DFT results

compound & space group & system & method & remark & top optical phonon [cm-1] & lab value \\
\hline
orthorhombic dititanium nitride & Pnnm & on the lattice of Hf2N & DFT-HSE06 & without LO-TO splitting & 385 & - \\
tetragonal Hf$_{2}$NbGe & P4/mmm & - & DFT-HSE06 & without LO-TO splitting & 201 & - \\
orthorhombic Cd$_{4}$MnSe$_{2}$Te$_{3}$ & Imm2 & - & DFT-r2SCAN & not the ground state; without LO-TO splitting & 198 & - \\
cubic LiCu$_{3}$TiS$_{4}$ & P$\bar{4}$3m & - & PET-MAD-S 1.6 (machine-learned potential) & without LO-TO splitting & 442 & - \\
tetragonal Ca$_{4}$BiTe$_{2}$Br & I4/mmm & at 2 GPa & SOGGA11 & without LO-TO splitting & 193 & - \\
tetragonal ordered CdS$_{0.6}$Te$_{0.4}$ & I$\bar{4}$m2 & -2.25% uniaxial strain along [001], other dimensions held & PET-OMAD-S+D3(BJ) (machine-learned potential) & without LO-TO splitting & 299 & - \\
Zn4InGaO7 & P63/mmc & +1% uniaxial strain along [1-100] & DFT-r2SCAN & without LO-TO splitting & 637 & - \\
Ge4SSe2Te & R3m & - & PET-MAD-S 1.6 (machine-learned potential) & without LO-TO splitting & 253 & - \\
rhombohedral NiAlPSe & R3m & - & DFT-PBEsol & without LO-TO splitting & 443 & - \\
CaCuTeF & P4/nmm & -0.75% biaxial strain in the (001) plane & PBEsol+SOC & without LO-TO splitting & 292 & - \\
cubic TiFeCoSi & F$\bar{4}$3m & - & BEEF-vdW & without LO-TO splitting & 324 & - \\
tetragonal Au$_{3}$Hg$_{2}$ & I4/mmm & - & DFT-PBEsol & without LO-TO splitting & 125 & - \\
WIn2PO8 & Cmmm & - & DFT-PBEsol & without LO-TO splitting & 841 & - \\
hexagonal niobium monosulfide & P$\bar{6}$m2 & - & DFT-PBEsol & without LO-TO splitting & 374 & - \\
monoclinic ordered Mg$_{0.25}$Hg$_{0.75}$S$_{0.5}$Te$_{0.5}$ & Pm & +1.6% biaxial strain in the (001) plane, other dimensions held & SevenNet-l3i5 (machine-learned potential) & without LO-TO splitting & 292 & - \\
MoCo2 & Cmcm & at 10 GPa & DFT-r2SCAN & without LO-TO splitting & 313 & - \\
Ir2Cu2Pt & C2/m & - & DFT-r2SCAN & without LO-TO splitting & 241 & - \\
B1 indium monoselenide & - & +3% uniaxial strain along [001], other dimensions held & DFT-r2SCAN & without LO-TO splitting & 95 & unstrained InSe (γ (3R), R3m): highest zone-centre phonon 225 cm⁻¹ (single crystal, A1 nonpolar mode, Raman scattering) \\
hexagonal AgLa$_{2}$C$_{3}$O$_{9}$F & P$\bar{6}$m2 & - & r²SCAN+D3(BJ) & without LO-TO splitting & 1472 & - \\
tetragonal Pb$_{2}$GaNbO$_{6}$ & I4/m & - & DFT-PBEsol & without LO-TO splitting & 793 & - \\
tetragonal strontium magnesium fluoride & I4$_{1}$/a & - & PET-MAD-S 1.6+D3(BJ) (machine-learned potential) & without LO-TO splitting & 519 & - \\
tetragonal MgLa$_{2}$Y & I$\bar{4}$m2 & - & DFT-HSE06 & without LO-TO splitting & 181 & - \\
triclinic KB$_{3}$S$_{5}$ & P1 & +1.2% uniaxial strain along [010] & MACE-MPA-0 (machine-learned potential) & without LO-TO splitting & 847 & - \\
orthorhombic Hf$_{2}$V$_{2}$C$_{3}$N & Pmmm & - & DFT-PBEsol & without LO-TO splitting & 813 & - \\
TaMo4 & R-3m & - & EAM (force field) & without LO-TO splitting & 254 & - \\
tetragonal copper gallium disulfide & P$\bar{4}$m2 & on the lattice of CuGaSe2 & PET-OMAD-S+D3(BJ) (machine-learned potential) & without LO-TO splitting & 280 & unstrained CuGaS2 (chalcopyrite, I-42d): highest zone-centre phonon 372 cm⁻¹ (Raman spectroscopy) \\
Fr2LuInI6 & Fm-3m & - & r²SCAN+D3(BJ)-ATM & without LO-TO splitting & 131 & - \\
orthorhombic tantalum disilicide & Fddd & +2.25% shear strain between [100] and [001] & DFT-r2SCAN & without LO-TO splitting & 443 & - \\
tetragonal BaAlGeF & P4/nmm & - & DFT-r2SCAN & without LO-TO splitting & 331 & - \\
tetragonal Sc$_{3}$TiRh$_{2}$ & P4mm & - & DFT-r2SCAN & without LO-TO splitting & 274 & - \\
hexagonal Sc$_{2}$HfO & P6$_{3}$/mmc & - & SevenNet-0 (machine-learned potential) & doubtful: it relaxed to a cell whose proportions differ from the given one's by over 8%; without LO-TO splitting & 299 & - \\
orthorhombic ReTiB$_{2}$ & Amm2 & - & DFT-r2SCAN & without LO-TO splitting & 690 & - \\